Calculated properties

At the r2SCAN with spin–orbit coupling level, CdCr2SeS3 (space group Imm2) shows an orbital magnetic moment of selenium with spins along the b axis of 0.004 Bohr magnetons. In experiments on RbCuZrS3 (Cmcm), the band gap is 1.44 eV (diffuse reflectance). At the G0W0@r2SCAN level, RbCuZrS3 (space group Cmcm) (based on the r2SCAN crystal structure) shows a calculated E_gap of 1.72 eV. According to r2SCAN with spin–orbit coupling, p-type transport in Y2WO6 (space group P212121) (remark: The holes are so heavy that they may hop rather than move in bands, which the calculation assumes) has a 600 K Seebeck coefficient when doped to 1e+18 carriers per cubic centimeter of 770 μV K⁻¹, a 600 K Seebeck coefficient when doped to 1e+19 carriers per cubic centimeter of 572 μV K⁻¹, a 600 K Seebeck coefficient when doped to 1e+20 carriers per cubic centimeter of 374 μV K⁻¹ and a 600 K Seebeck coefficient when doped to 1e+21 carriers per cubic centimeter of 184 μV K⁻¹. At the r²SCAN level, LaAuCd2 (space group Cmcm) shows a modulus of the gold nuclear quadrupole coupling e²Qq/h of 355 MHz and an Au NQR frequency ν_NQR (highest line) of 177 MHz. At the r2SCAN with HSE06 band edges level, Al on Ge's site in HfGeO4 (space group I41/a) (in the growth that favours it most) shows a formation energy ΔE_f with the Fermi level at the center of the bandgap of -0.09 eV. At the r2SCAN with HSE06 band edges level, a Tm-on-Sr substitution (Tm_Sr) in SrZrF6 (space group Cmme) (under the most favorable growth conditions for the defect) (remark: further charges may be stable) shows a defect formation energy of the 0 charge state for E_F at the valence band edge of 0.84 eV. According to r²SCAN, recoil-free γ-ray resonance absorption by gold-197 in MgPtCuAu (space group Pmmm) has a nuclear quadrupole splitting of Au of 2.40 mm/s, an electric field gradient V_zz at Au of 21.9 ×10²¹ V/m² and a gold electric field gradient (EFG) asymmetry parameter of 0.45. According to r2SCAN with HSE06 band edges, the W self-interstitial (W_i) in La2W2O9 (space group P-1) has a trap level E_t − E_v (6+/5+) of 2.16 eV, a trap depth E_c − E_t (6+/5+) of 2.33 eV, a trap level E_t − E_v (3+/2+) of 3.13 eV, a trap depth E_c − E_t (3+/2+) of 1.36 eV, a trap level E_t − E_v (2+/+) of 3.65 eV and a trap depth E_c − E_t (2+/+) of 0.84 eV. According to r2SCAN+rVV10, pentamolybdenum trisilicide (100) (I4/mcm) on iridium trifluoride (10-11) (R-3c) has an interfacial dipole energy of -2.54 eV. At the r²SCAN level, recoil-free γ-ray resonance absorption by gold-197 in Ta4Au2CN (space group P-3m1) shows a nuclear quadrupole splitting of Au of -4.36 mm/s, an electric field gradient V_zz at Au of -41.1 ×10²¹ V/m² and a gold electric field gradient (EFG) asymmetry parameter of 0.00. At the r2SCAN+U shifted to the HSE06 gap level, CaCoO(AsO4) (space group P212121) shows an energy at which direct absorption first reaches 1 per micrometre of 3.14 eV, a calculated absorption onset relative to the band gap of 0.01 eV, an energy at which direct absorption first reaches 10 per micrometre of 3.20 eV, an optical absorption coefficient for vertical transitions at a wavelength of 589 nm of 0.00 per μm and a photovoltaic efficiency limit of a 0.5 μm film from direct optical transitions of 3.0 %. At the HSE06 with spin–orbit coupling level, p-type transport in C4H2KN3O (space group P21/c) (remark: The holes are so heavy that they may hop rather than move in bands, which the calculation assumes) shows a 600 K Seebeck coefficient when doped to 1e+18 carriers per cubic centimeter of 818 μV K⁻¹, a 600 K Seebeck coefficient when doped to 1e+19 carriers per cubic centimeter of 619 μV K⁻¹, a 600 K Seebeck coefficient when doped to 1e+20 carriers per cubic centimeter of 420 μV K⁻¹ and a 600 K Seebeck coefficient when doped to 1e+21 carriers per cubic centimeter of 217 μV K⁻¹.